Simulation summary

At the LDA level, Sc4AsTeSeS [P2/m] shows a computed band gap of 0.00 eV.
According to B3PW91, CdGa<sub>4</sub>O<sub>7</sub> [C2/c] has a computed band gap of 4.01 eV.
As measured, unstrained V2O5 (orthorhombic, Pmmn) has an optical gap of 2.2 eV (single crystal, optical absorption edge). At the HSE06 level, orthorhombic V<sub>2</sub>O<sub>5</sub> [Pmmn] (shear strain of +3% between the [001] and [010] directions) (remark: doubtful: it relaxed to a cell whose proportions differ from the given one's by over 8%) shows a computed band gap of 3.65 eV.
At the r2SCAN-L level, Ag<sub>3</sub>TeF<sub>8</sub> [C222] shows a computed band gap of 0.00 eV.
As measured, N2 (Pa-3) has an optical gap of 8.5 eV (film, 6 K, VUV absorption). At the r2SCAN50 level, N [P63/mmc] shows a computed band gap of 13.21 eV.
At the MGGAC level, V<sub>2</sub>Ta<sub>5</sub> [I4/mmm] (in the unit cell of Zr<sub>2</sub>Ta<sub>5</sub>) shows a computed band gap of 0.00 eV.
According to B3LYP, KAu<sub>2</sub>P [I-42d] (ε<sub>biax</sub> = +1.5% in the (001) plane, all other strains zero) has a computed band gap of 1.88 eV.
At the PBEsol+DMFT level, GeCu2O4 [C2/c] shows a computed band gap of 3.48 eV.
According to HSE06+D3(BJ), C23H12F3NO6S4 [P-1] (at 2 GPa) (remark: doubtful: the cell isn't fully relaxed) has a computed band gap of 1.64 eV.
At the SCAN+rVV10 level, CaCoRuGe<sub>2</sub> [I-4m2] (uniaxial strain ∥ [001]: +2.4%, transverse dimensions constant) shows a computed band gap of 0.00 eV.
At the r²SCAN level, Cr3Al2C2 [Cmmm] (on the lattice of Cr3Al2B2) shows a computed band gap of 0.00 eV.
At the HISS level, Ti<sub>3</sub>V<sub>2</sub>N<sub>4</sub> [C2/m] (under 8 GPa pressure) shows a computed band gap of 0.00 eV.
At the MS-B86bl level, RbAg<sub>2</sub>AuS<sub>2</sub> [C2/c] shows a computed band gap of 1.85 eV.
Measurements on unstrained Bi2Sn2O7 (phase not stated) find an optical gap of 2.79 eV (powder, direct-transition Tauc plot, UV-vis diffuse reflectance). At the HLE16 level, pyrochlore Bi<sub>2</sub>Sn<sub>2</sub>O<sub>7</sub> (biaxial ε<sub>∥</sub> = +2%, (110) plane) shows a computed band gap of 3.61 eV.
According to PBEsol, Au<sub>6</sub>InSb [Pmm2] (+1.5% uniaxial strain parallel to [100]) has a computed band gap of 0.00 eV.
At the r²SCAN level, ZrNi<sub>2</sub>Cd<sub>5</sub> [I4/mmm] shows a computed band gap of 0.00 eV.
According to PBEsol+DMFT, YCo<sub>2</sub>Ge<sub>2</sub> [I4/mmm] has a computed band gap of 0.00 eV.
At the HSE06+D3 level, La<sub>4</sub>SiGeBr<sub>4</sub> [P2/m] (shear strain of +2.4% between the [100] and [010] directions) shows a computed band gap of 0.64 eV.
According to LDA, Sr2Au3AlPb4 [P-4m2] has a computed band gap of 0.00 eV.
According to HISS+SOC, TaAg<sub>2</sub>Al<sub>2</sub>Ge [I4/mmm] (in the unit cell of TaNi<sub>2</sub>Al<sub>2</sub>Ge) has a computed band gap of 0.00 eV.
According to PBEsol, AgAuGa<sub>2</sub>S<sub>8</sub> [P-1] has a computed band gap of 0.00 eV.
According to PBEsol, MgNbFeAl [F-43m] (in the unit cell of MgNbRuAl) has a computed band gap of 0.57 eV.
As measured, unstrained HfS2 (P-3m1) has a band gap of 1.96 eV (indirect). At the r²SCAN level, 1T-HfS<sub>2</sub> [P-3m1] (-2% uniaxial strain parallel to [0001]) shows a computed band gap of 1.18 eV.
According to LDA, Cd<sub>2</sub>Pd<sub>6</sub>B [Fm-3m] has a computed band gap of 0.00 eV.
At the HSE06 level, Sn<sub>5</sub>SSe<sub>3</sub>Te [I4mm] (-1% uniaxial strain parallel to [001]) (remark: doubtful: the gap is so narrow that the bands may be crossed or inverted) shows a computed band gap of 0.12 eV.
According to MGGAC, Heusler Co<sub>2</sub>FeSi has a computed band gap of 0.00 eV.
At the PBEsol level, TiFeNiZn [F-43m] (in the unit cell of TiFeNiAl) shows a computed band gap of 0.00 eV.
According to HSE06, Cd<sub>3</sub>SnSe<sub>2</sub>Te<sub>2</sub> [P4mm] (in the unit cell of Pb<sub>3</sub>SnSe<sub>2</sub>Te<sub>2</sub>) (remark: doubtful: a control may not isolate what it is meant to, or may not be quite as described) has a computed band gap of 0.00 eV.
In the lab, GeP (C2/m) shows a band gap of 0.9 eV. According to MGGAC, GeP [P-3m1] has a computed band gap of 0.00 eV.
At the HSE06 level, GeGa<sub>2</sub>S<sub>4</sub> [C2/m] shows a computed band gap of 0.59 eV.
At the HSE06 level, Y3Sc3Ta2O14 [C2] shows a computed band gap of 5.07 eV.
Experiment gives unstrained Si (cubic, Fd-3m) a band gap of 1.12 eV (298 K). At the rSCAN level, Si [C2/m] (ε<sub>biax</sub> = +3.6% in the (010) plane, all other strains zero) shows a computed band gap of 0.74 eV.